{"compound": "BAlN2", "space_group": "P-4m2", "method": "SCAN", "atomic volume [Å3/atom]": 8.0}
{"compound": "wurtzite InN", "method": "GFN1-xTB (tight binding)", "atomic volume [Å3/atom]": 17.4, "experimental value": "volume = 15.39 Å³/atom (diffraction)"}
{"compound": "CoNiAl2", "space_group": "P4/mmm", "method": "DFT-PBEsol", "atomic volume [Å3/atom]": 11.5}
{"compound": "zincite (ZnO)", "system": "at a pressure of 12 GPa", "method": "PET-OMAD-S (machine-learned potential)", "atomic volume [Å3/atom]": 11.0, "experimental value": "ZnO (P63mc) at ambient pressure: volume = 11.80 Å³/atom (diffraction)"}
{"compound": "bromellite (BeO)", "system": "(0001) plane strained biaxially by -1%", "method": "DFT-PBEsol", "atomic volume [Å3/atom]": 6.8, "experimental value": "unstrained BeO (P63mc): volume = 6.90 Å³/atom (diffraction)"}
{"compound": "NaNCO", "space_group": "R3m", "system": "(0001) plane strained biaxially by -1.5%", "method": "MACE-MPA-0 (machine-learned potential)", "atomic volume [Å3/atom]": 14.7, "experimental value": "unstrained NaNCO (R3m): volume = 13.93 Å³/atom (diffraction)"}
{"compound": "L12 AgAu₃", "space_group": "Pm-3m", "method": "DFT-PBEsol", "atomic volume [Å3/atom]": 16.9}
{"compound": "InNb₂C MAX phase", "space_group": "P6₃/mmc", "method": "MACE-MPA-0 (machine-learned potential)", "atomic volume [Å3/atom]": 16.3}
{"compound": "rosiaite-type PbSb₂O₆", "system": "at a pressure of 12 GPa", "method": "DFT-PBEsol", "atomic volume [Å3/atom]": 13.2, "experimental value": "PbSb2O6 (P-31m) at ambient pressure: volume = 14.54 Å³/atom (diffraction)"}
{"compound": "RuB2-type OsB₂", "method": "DFT-r2SCAN", "atomic volume [Å3/atom]": 9.2, "experimental value": "volume = 9.14 Å³/atom (diffraction)"}
{"compound": "IrO2", "space_group": "P42/mnm", "method": "DFT-PBEsol", "atomic volume [Å3/atom]": 10.6, "experimental value": "volume = 10.68 Å³/atom (diffraction)"}
{"compound": "GaBPSb", "space_group": "P3m1", "system": "at 3 GPa", "method": "PET-OMAD-S (machine-learned potential)", "atomic volume [Å3/atom]": 18.3}
{"compound": "SiC", "space_group": "P3m1", "system": "(0001) plane strained biaxially by +0.75%", "method": "PBE+D3(BJ)", "atomic volume [Å3/atom]": 10.8, "experimental value": "unstrained SiC (24-layer polytype, R3m): volume = 10.37 Å³/atom (diffraction)"}
{"compound": "face-centered cubic Pt", "method": "GFN1-xTB (tight binding)", "atomic volume [Å3/atom]": 17.3, "experimental value": "volume = 15.08 Å³/atom (diffraction)"}
{"compound": "MoWC", "space_group": "P3m1", "method": "PET-OMat-S (machine-learned potential)", "atomic volume [Å3/atom]": 12.6}
{"compound": "half-Heusler CoTiSb", "system": "(001) plane strained biaxially by +2.4%", "method": "WC", "atomic volume [Å3/atom]": 17.0}
{"compound": "YLiGe", "space_group": "P63mc", "method": "r2SCAN+D3(BJ)-ATM+SOC", "atomic volume [Å3/atom]": 19.7}
{"compound": "NaSbF₆", "space_group": "Fm-3m", "method": "DFT-r2SCAN", "atomic volume [Å3/atom]": 17.7, "experimental value": "volume = 17.13 Å³/atom (diffraction)"}
{"compound": "rock-salt HfB", "space_group": "Fm-3m", "method": "DFT-r2SCAN", "atomic volume [Å3/atom]": 14.0}
{"compound": "ordered In₀.₅Ga₀.₅N", "space_group": "R3m", "system": "ε_[0001] = +1%, uniaxial", "method": "PET-OMAD-S (machine-learned potential)", "atomic volume [Å3/atom]": 13.5}
{"compound": "tetragonal LiBO₂", "method": "PET-OMAD-S (machine-learned potential)", "atomic volume [Å3/atom]": 7.2, "experimental value": "LiBO2 (P21/c): volume = 9.26 Å³/atom (diffraction)"}
{"compound": "layered CoLiO₂", "space_group": "R-3m", "method": "DFT-PBEsol", "atomic volume [Å3/atom]": 7.9, "experimental value": "volume = 8.06 Å³/atom (diffraction)"}
{"compound": "Sn4Sb3As", "space_group": "Pm-3m", "method": "DFT-PBE", "atomic volume [Å3/atom]": 28.3}
{"compound": "clausthalite (PbSe)", "system": "ε_[001] = +3.6%, uniaxial", "method": "DFT-PBEsol", "atomic volume [Å3/atom]": 29.3, "experimental value": "unstrained PbSe (Fm-3m): volume = 28.67 Å³/atom (298 K, diffraction)"}
{"compound": "zinc-blende GaP", "space_group": "F-43m", "system": "at 0.5 GPa", "method": "PET-MAD-S 1.6 (machine-learned potential)", "atomic volume [Å3/atom]": 20.1, "experimental value": "GaP (F-43m) at ambient pressure: volume = 20.24 Å³/atom (diffraction)"}
{"compound": "zinc-blende CdSe", "system": "at a pressure of 3 GPa", "method": "LDA+SOC", "atomic volume [Å3/atom]": 26.1, "experimental value": "CdSe (P63mc) at ambient pressure: volume = 28.05 Å³/atom (diffraction)"}
{"compound": "zinc-blende CdTe", "space_group": "F-43m", "system": "at 4.5 GPa", "method": "LAK", "atomic volume [Å3/atom]": 34.0, "experimental value": "CdTe (F-43m) at ambient pressure: volume = 34.01 Å³/atom (diffraction)"}
{"compound": "body-centered cubic Mo", "method": "AM05", "atomic volume [Å3/atom]": 15.2, "experimental value": "volume = 15.57 Å³/atom (diffraction)"}
{"compound": "WCSi", "space_group": "I4mm", "method": "DFT-r2SCAN", "atomic volume [Å3/atom]": 12.6}
{"compound": "Ir2RhPt", "space_group": "I4/mmm", "method": "DFT-PBE", "atomic volume [Å3/atom]": 14.6}
{"compound": "AlB2-type TaB2", "space_group": "P6/mmm", "method": "optB86b-vdW", "atomic volume [Å3/atom]": 9.2, "experimental value": "volume = 8.93 Å³/atom (diffraction)"}
{"compound": "PbCdSe₂", "space_group": "P-4m2", "method": "DFT-PBE", "atomic volume [Å3/atom]": 34.9}